antiperovskite tetracobalt nitride; rVV10; electronic density of states near the Fermi level (within about 0.2 eV): 1.401 states/eV per atom; spin polarization P close to the Fermi level: -80.98 %; largest local magnetic moment (spin contribution): 1.927 μB; vs observed: Co4N (Pm-3m): ordered moment = 1.48 μB (film, for Co, 300 K, XMCD)
Zn₂Ag₂Al (space group I4/mmm); DFT-PBEsol; volume per atom: 15.5 Å^3/atom
MgPt2Cd (space group I4/mmm); DFT-PBEsol; volume per atom: 16.0 Å^3/atom
BiSb3Te6 (space group R3m); rVV10 (remark: without LO-TO splitting); maximum zone-center phonon frequency (no LO-TO splitting): 155 1/cm
SiW (space group P4/nmm); DFT-r2SCAN; density: 12.58 g/cm3; average nearest-neighbor distance ⟨dNN⟩: 2.567 angstrom; lattice constant a: 3.168 angstrom; c-axis lattice parameter: 5.577 angstrom; average Si-site bond length (14 nearest neighbors): 2.790 angstrom
Sc₂TiO (space group Cmmm); BEEF-vdW; electronic density of states near the Fermi level (within about 0.2 eV): 0.820 states/eV per atom; mean Fermi speed: 2.595 10⁵ m/s
RbAgAu₂Se₂ (space group C2/m), in the CsAgAu₂Se₂ lattice; DFT-r2SCAN; lowest zone-center optical phonon frequency (negative if imaginary): 33.16 1/cm; relative permittivity εr (electronic contribution, averaged over directions): 4.992; long-wavelength index of refraction (isotropic average): 2.234
KPH2 (space group Imm2); PET-MAD-S 1.6 (machine-learned potential); lowest zone-center optical phonon frequency (negative if imaginary): 109.8 1/cm
B1 indium mononitride, [110]–[001] shear strain: +4.5%; DFT-PBEsol (remark: without LO-TO splitting); maximum zone-center phonon frequency (no LO-TO splitting): 274 1/cm; vs observed: InN (F-43m): highest zone-centre phonon = 457 cm⁻¹ (film, Raman scattering)
SiSSe (space group Ima2), at 6 GPa; GW (G0W0@HSE06); computed VBM–CBM gap: 3.31 eV
Rb₃LuBr₅Cl (space group P1); DFT-PBEsol (remark: doubtful); harmonic average of the effective mass of holes over crystal directions: 2.360 mₑ
C15 NbCr₂; AM05; volume per atom: 13.4 Å^3/atom; vs observed: volume = 14.13 Å³/atom (diffraction)
NbMo₂Pt (space group P4/mmm); DFT-HSE06; electronic density of states near the Fermi level (within about 0.2 eV): 0.792 states/eV per atom; mean Fermi speed: 5.868 10⁵ m/s
Sb₂Se₂Te (space group R-3m), [0001] axis strained uniaxially by -3%; rev-vdW-DF2; mean ε_trans: 0.786 %
YGaH₆ (space group R-3m), biaxially strained by +2% in the (0001) plane; DFT-r2SCAN (remark: without LO-TO splitting); maximum zone-center phonon frequency (no LO-TO splitting): 1628 1/cm
CuHgGaTe3 (space group Cm); DFT-PBEsol; bulk modulus B0: 50 GPa
CuC₂NH₂Br (space group P-1), biaxially strained by +1.2% in the (010) plane; DSH+SOC; computed lowest direct bandgap: 3.891 eV
La4O4TeS (space group Cmmm), +1.6% biaxial strain in the (100) plane; r2SCAN+D4; E_strained − E_unstrained: 4.849 meV per atom; mean in-plane stress σ∥ (positive = tensile): 2.256 GPa
Sc₃TiGa₂Co₆ (space group Immm); DFT-PBEsol; electronic density of states near the Fermi level (within about 0.4 eV): 0.573 states/eV per atom; GH: 69.87 GPa; VRH-averaged elastic modulus E: 183.5 GPa; frequency of the highest optical mode at Γ in the computed cell: 338.9 1/cm; ΔH_mix relative to ScTiCo₂ (Fm-3m) and ScGaCo₂ (Fm-3m): -1.825 meV per atom; Voigt-Reuss-Hill Poisson ratio ν_VRH: 0.313
YSi2 (space group I4/mmm); DFT-r2SCAN; enthalpy of formation: -0.26 eV per atom
ScCo₂Sn (space group Fm-3m), P = 10 GPa; OFR2; volume per atom: 13.6 Å^3/atom; vs observed: ScCo2Sn (Fm-3m) at ambient pressure: volume = 14.81 Å³/atom (diffraction)
Be4ZnS5 (space group R3m); DFT-r2SCAN (remark: without LO-TO splitting); maximum zone-center phonon frequency (no LO-TO splitting): 652 1/cm
LaPdAsF (space group P4/nmm); PET-MAD-S 1.6 (machine-learned potential) (remark: doubtful: it relaxed to a cell whose proportions differ from the given one's by over 8%); enthalpy of formation: -2.24 eV per atom
ZrTa2Nb3 (space group P4/mmm); DFT-PBEsol (remark: without LO-TO splitting); maximum zone-center phonon frequency (no LO-TO splitting): 191 1/cm
Na₂ScSbSe₄ (space group P2/m); DFT-r2SCAN; static dielectric constant κ: 30.5
Nb₁₁Ru (space group Immm); SevenNet-0 (machine-learned potential); lowest zone-center optical phonon frequency (negative if imaginary): 65.50 1/cm
ZrPtZn (space group P-62m); DFT-PBEsol; lowest zone-center optical phonon frequency (negative if imaginary): 90.39 1/cm
ordered Ba₀.₅Ca₀.₅ZnIn (space group P-3m1); BEEF-vdW; computed VBM–CBM gap: 0.00 eV
Nb₂Ni (space group I4/mcm); DFT-HSE06; enthalpy of formation: -0.12 eV per atom
Mo₂RuCu (space group Cmmm), in the Ta₂RuCu lattice; r2SCAN+D3(BJ); electronic density of states near the Fermi level (within about 0.2 eV): 0.836 states/eV per atom; mean Fermi speed: 3.769 10⁵ m/s
MgLa₂HfO₆ (space group R3); DFT-PBEsol; density: 7.398 g/cm3; average nearest-neighbor distance ⟨dNN⟩: 2.119 angstrom; lattice constant a: 5.709 angstrom; c-axis lattice parameter: 13.76 angstrom; average La-site bond length (6 nearest neighbors): 2.533 angstrom
PtNiAl2 (space group Cm); TPSS; electronic density of states near the Fermi level (within about 0.2 eV): 0.224 states/eV per atom; mean Fermi speed: 6.651 10⁵ m/s